Experiment gives bulk ScCuO2 (3-layer polytype, R-3m) an optical gap of 3.88 eV (powder, UV-vis absorption spectra). When the (11-20) facet of delafossite ScCuO2 [R-3m] (slab thickness = 9.6 Å) is calculated with HSE06, the calculated smallest direct gap is 3.643 eV. When the (001) surface of KBH4 [P42/nmc] (6.5 Å film) is calculated with HSE06, the calculated smallest direct gap is 6.891 eV. We ran LDA on a 2D slab of InGaSSe [P3m1] (2 ML) and found that its calculated smallest direct gap is 1.088 eV. We ran HSE03 on the (10-10) facet of RbAgF2 [R-3m] (slab thickness = 5.9 Å) and found that its calculated smallest direct gap is 3.305 eV.